Calculated properties

Q: What does HSE06 give for Ga2AlPSb2 (space group I-4m2)?
A: The calculated largest energy gap near the Fermi level is 1.140 eV and the calculated occupied-unoccupied gap is 1.140 eV.

Experiment gives undoped ThNCl (P4/nmm) a band gap of 3.79 eV (UV-vis diffuse reflectance).
Q: What does HSE06 give for an I substitutional on Cl in ThNCl (thorium nitride chloride) (space group P4/nmm) (1 in 16)?
A: The calculated largest energy gap near the Fermi level is 3.709 eV and the calculated occupied-unoccupied gap is 3.709 eV.

Task: estimate the r2SCAN result for a neutral vacancy on the Cl sublattice in RbLi2InCl6 (space group R-3) (30-atom cell).
Answer: calculated largest energy gap near the Fermi level 2.421 eV and calculated occupied-unoccupied gap 0.985 eV

Measurements on undoped AgGaTe2 (I-42d) find a band gap of 1.32 eV.
Q: What does HSE06 give for As substituting for Te in AgGaTe2 (space group I-42d) (6.25% As)?
A: The calculated largest energy gap near the Fermi level is 1.071 eV and the calculated occupied-unoccupied gap is 0.000 eV.

Q: What does HSE06+D3(BJ) give for a neutral Se-on-Sb antisite (3-fold site) in Sb2OSSe (space group C2/m) (30-atom cell)?
A: The calculated largest energy gap near the Fermi level is 0.893 eV and the calculated occupied-unoccupied gap is 0.000 eV.

Measurements on unstrained TiO2 (anatase, I41/amd) find a band gap of 3.2 eV (bulk value).
Q: What does GFN1-xTB (tight binding) give for anatase titania (space group I41/amd) (under -1% of biaxial strain in the (001) plane) (remark: doubtful: it relaxed to a cell whose proportions differ from the given one's by over 8%)?
A: The calculated largest energy gap near the Fermi level is 1.706 eV and the calculated occupied-unoccupied gap is 1.706 eV.

Experimentally, undoped ZnTiO3 (R-3) has a band gap of 3.1 eV.
Q: What does r2SCAN give for a Na substitutional on Ti in ecandrewsite (zinc metatitanate) (1 in 8)?
A: The calculated largest energy gap near the Fermi level is 2.521 eV and the calculated occupied-unoccupied gap is 0.328 eV.

Task: estimate the HSE06 result for a neutral vacancy on the O sublattice in MgMnTeO6 (space group P312) (27-atom cell) (remark: not the ground state).
Answer: calculated largest energy gap near the Fermi level 1.655 eV, calculated occupied-unoccupied gap 1.655 eV, M_tot per cell 9 Bohr magnetons and maximum local spin moment 3.027 Bohr magnetons

As measured, undoped MgSe (zinc blende, F-43m) has a band gap of 4.05 eV (300 K).
Task: estimate the HSE06 result for Cr substituting for Mg in rock-salt MgSe (space group Fm-3m) (1 in 16) (remark: doubtful: the run may have ended in a false, metastable or unconverged electronic or spin state).
Answer: calculated largest energy gap near the Fermi level 1.244 eV and calculated occupied-unoccupied gap 0.533 eV

Q: What does HSE03 give for a P substitutional on Se (site 1 of 2) in Ba2SiSSe3 (space group P21/m) (4.17% P)?
A: The calculated largest energy gap near the Fermi level is 1.938 eV, the calculated occupied-unoccupied gap is 1.070 eV, the M_tot per cell is 1 Bohr magnetons and the maximum local spin moment is 0.404 Bohr magnetons.

Task: estimate the r2SCAN result for a neutral Te-on-Pb antisite in Pb2CdSe2Te (space group P-3m1) (24-atom cell).
Answer: calculated largest energy gap near the Fermi level 0.547 eV and calculated occupied-unoccupied gap 0.547 eV

When undoped LiNbO3 (R3c) is measured, the optical gap is 3.7 eV (single crystal).
Q: What does PBEsol0 give for Si substituting for Li in ferroelectric LiNbO3 (space group R3c) (1 in 8)?
A: The calculated largest energy gap near the Fermi level is 3.791 eV, the M_tot per cell is 3 Bohr magnetons and the maximum local spin moment is 0.408 Bohr magnetons.

Q: What does HSE06 give for Cd6Hg12Zn3Te20I (space group Cm)?
A: The calculated largest energy gap near the Fermi level is 0.224 eV and the calculated occupied-unoccupied gap is 0.000 eV.

Q: What does DD-RSH-CAM give for Y2Sc5InN8 (space group R3m)?
A: The calculated largest energy gap near the Fermi level is 1.300 eV and the calculated occupied-unoccupied gap is 1.300 eV.

Experiment gives undoped Y2O3 (Ia-3) a band gap of 5.6 eV (approximate).
Q: What does HSE06 give for a Se substitutional on O in cubic yttria (1 in 24)?
A: The calculated largest energy gap near the Fermi level is 4.392 eV and the calculated occupied-unoccupied gap is 4.392 eV.

Q: What does HSE06 give for a neutral vacancy on the Se sublattice (site 1 of 2) in Zn8S5Se2Te (space group P3m1) (48-atom cell)?
A: The calculated largest energy gap near the Fermi level is 1.074 eV and the calculated occupied-unoccupied gap is 1.074 eV.

In experiments on undoped ZnGeP2 (chalcopyrite, I-42d), the band gap is 2.2 eV (0 K, direct).
Task: estimate the optB88-vdW result for a Cu substitutional on Zn in chalcopyrite ZGP (1 in 10).
Answer: calculated largest energy gap near the Fermi level 1.139 eV and calculated occupied-unoccupied gap 0.000 eV

Task: estimate the PBEsol result for a Sb substitutional on Bi in mullite-type Bi2Al4O9 (1 in 4).
Answer: calculated largest energy gap near the Fermi level 2.639 eV and calculated occupied-unoccupied gap 2.639 eV

Task: estimate the HSE06 result for a Cd substitutional on Ag in NaAgC2N2 (space group R-3m) (1 in 4) (remark: doubtful: the k-mesh, or the interpolation on it, may be too coarse).
Answer: calculated largest energy gap near the Fermi level 3.042 eV, M_tot per cell 0.000 Bohr magnetons and maximum local spin moment 0.000 Bohr magnetons

Q: What does HSE06 give for N substituting for O (6-fold site) in Na4NpO5 (space group I4/m) (1 in 15) (remark: doubtful)?
A: The calculated largest energy gap near the Fermi level is 2.069 eV.

Q: What does GW (G0W0@HSE06) give for an In substitutional on B in CuBC4N4 (copper(I) tetracyanoborate) (space group P-43m) (1 in 4)?
A: The calculated largest energy gap near the Fermi level is 5.635 eV and the calculated occupied-unoccupied gap is 5.635 eV.

Task: estimate the GFN1-xTB (tight binding) result for a P substitutional on Se (site 3 of 3) in a sheet of Zr2SSe3 (1 in 18).
Answer: calculated largest energy gap near the Fermi level 0.539 eV and calculated occupied-unoccupied gap 0.000 eV

Task: estimate the HSE06 result for HfZrPtSe6 (space group Cm).
Answer: calculated largest energy gap near the Fermi level 1.228 eV and calculated occupied-unoccupied gap 1.228 eV

Task: estimate the HSE06 result for a Ge substitutional on C (site 3 of 8) in Ti3Si5C8 (space group Pm) (1 in 16).
Answer: calculated largest energy gap near the Fermi level 0.958 eV and calculated occupied-unoccupied gap 0.958 eV

Q: What does B3LYP give for the neutral Li interstitial in AlVO4 (aluminium vanadate) (space group P2/c) (24-atom cell) (remark: doubtful)?
A: The calculated largest energy gap near the Fermi level is 2.083 eV and the calculated occupied-unoccupied gap is 2.083 eV.

Q: What does PBEsol give for a Mn substitutional on Tl (9-fold site) in Tl3FeCl5 (space group Fmmm) (1 in 12)?
A: The calculated largest energy gap near the Fermi level is 0.954 eV and the calculated occupied-unoccupied gap is 0.000 eV.

Task: estimate the LDA result for a Co substitutional on Nb in LiNbO2 (lithium niobite) (space group P63/mmc) (25% Co) (remark: doubtful: the cell isn't fully relaxed).
Answer: calculated largest energy gap near the Fermi level 1.328 eV and calculated occupied-unoccupied gap 0.000 eV

Q: What does HSE06 give for Zn substituting for Al (next to 2 As and 2 P) in Ga3Al4P2As5 (space group I-4m2) (1 in 8)?
A: The calculated largest energy gap near the Fermi level is 1.570 eV and the calculated occupied-unoccupied gap is 0.000 eV.

As measured, undoped BN (hexagonal, P63/mmc) has a band gap of 6.4 eV (approximate).
Q: What does DD-RSH-CAM give for a Fe substitutional on B in w-boron nitride (1 in 36)?
A: The calculated largest energy gap near the Fermi level is 5.480 eV, the calculated occupied-unoccupied gap is 5.480 eV, the M_tot per cell is 5 Bohr magnetons and the maximum local spin moment is 3.960 Bohr magnetons.

Task: estimate the r2SCAN+D3(BJ) result for MgHgZn2S4 (space group I-42m).
Answer: calculated largest energy gap near the Fermi level 2.118 eV and calculated occupied-unoccupied gap 2.118 eV

As measured, undoped SrS (Fm-3m) has a band gap of 4.32 eV (an indirect gap, at an unstated temperature).
Task: estimate the r2SCAN result for the neutral H interstitial in rock-salt strontium sulphide (32-atom cell).
Answer: calculated largest energy gap near the Fermi level 1.206 eV and calculated occupied-unoccupied gap 1.186 eV

Q: What does DD-PBE0 give for a neutral Rb-on-Cs antisite in CsRb2MgBr5 (space group Immm) (36-atom cell)?
A: The calculated largest energy gap near the Fermi level is 6.679 eV and the calculated occupied-unoccupied gap is 6.679 eV.